Sc3C2Ge [P63/mmc], -1.5% biaxial strain in the (11-20) plane | PBEsol | mean atomic volume 15 Å3/atom
rhombohedral HgInAsSe [No. 160] | PET-OMat-S (machine-learned potential) | mean atomic volume 30 Å3/atom
tetragonal HfAuAg [No. 107] | LDA | mean atomic volume 17 Å3/atom
tetragonal Ti₄RuAu [No. 123], +2.4% uniaxial strain along [001] | MS-PBEl | mean atomic volume 16 Å3/atom
tetragonal MnFeCoNi [No. 119] | SevenNet-l3i5 (machine-learned potential) | mean atomic volume 11 Å3/atom
monoclinic Ge₃Se₄ [No. 12], -0.8% biaxial strain in the (010) plane | PBEsol | mean atomic volume 22 Å3/atom
monoclinic ordered MnClBr₀.₅I₀.₅ [No. 8], spins parallel | rev-vdW-DF2 | mean atomic volume 26 Å3/atom
monoclinic Li₅IrO₄ [No. 12] | MACE-MPA-0 (machine-learned potential) | mean atomic volume 11 Å3/atom
rhombohedral KInC₂O₆ [No. 148] | PBEsol | mean atomic volume 13 Å3/atom
Sc8Ge4TeSe3 [R-3m] | r²SCAN | mean atomic volume 22 Å3/atom
cubic Ba₄As₂S [No. 227] | PET-OMAD-S (machine-learned potential) | mean atomic volume 43 Å3/atom
tetragonal MnH₂ [No. 139], at 15 GPa | LDA (remark: not the ground state) | mean atomic volume 5 Å3/atom
Ru2As3P [Pm], +2.4% biaxial strain in the (001) plane | PBEsol | mean atomic volume 17 Å3/atom
PtAgCu2 [Pmm2] | r²SCAN | mean atomic volume 14 Å3/atom
rhombohedral Nb₂V₂C₃N [No. 166] | PET-MAD-S 1.6 (machine-learned potential) | mean atomic volume 10 Å3/atom
orthorhombic TaMo₃Rh₂Co₂ [No. 42] | PET-OMat-S (machine-learned potential) | mean atomic volume 14 Å3/atom
TaRu [P4/nmm] | PET-OMat-S (machine-learned potential) | mean atomic volume 16 Å3/atom; vs experimental value: TaRu (P4/mmm): volume = 15.96 Å³/atom (diffraction)
tetragonal NbRu₃ [No. 139], -3.6% uniaxial strain along [001] | SevenNet-l3i5 (machine-learned potential) | mean atomic volume 15 Å3/atom
NiRuAl3 [Cmmm] | r²SCAN+rVV10 | mean atomic volume 13 Å3/atom
CdGa4Se7 [C2/c] | PBEsol | mean atomic volume 26 Å3/atom
orthorhombic CaPb₂Te₃ [No. 71] | r²SCAN | mean atomic volume 34 Å3/atom
tetragonal Ba₂TaO₄ [No. 139], +0.8% uniaxial strain along [001] | HSE06 | mean atomic volume 16 Å3/atom
rhombohedral Ti₂SbBi [No. 166] | HSE06 | mean atomic volume 22 Å3/atom
Ag [Im-3m], at 2.5 GPa | r²SCAN-L | mean atomic volume 17 Å3/atom; vs experimental value: Ag (Fm-3m) at ambient pressure: volume = 17.06 Å³/atom (diffraction)
rhombohedral C₃H₁₂AlN [No. 160] | r²SCAN+D3(BJ) | mean atomic volume 9 Å3/atom
tetragonal Fe₃Ni₅ [No. 123] | PBEsol | mean atomic volume 11 Å3/atom
orthorhombic V₃Mo₃Ge₂ [No. 25] | PBEsol | mean atomic volume 14 Å3/atom
tetragonal Ba₂Sc₂O₅ [No. 123], at 20 GPa | SCAN | mean atomic volume 14 Å3/atom
MoCo3SiGe3 [P1] | PET-OMat-S (machine-learned potential) | mean atomic volume 13 Å3/atom
orthorhombic Mg₂AlSi₂ [No. 71], +1.6% uniaxial strain along [010] | LDA | mean atomic volume 18 Å3/atom
cubic NbOs₃ [No. 221] | PET-OMat-S (machine-learned potential) | mean atomic volume 15 Å3/atom
hexagonal TiC [No. 194] | MS-B86bl | mean atomic volume 11 Å3/atom; vs experimental value: TiC (Fm-3m): volume = 10.13 Å³/atom (diffraction)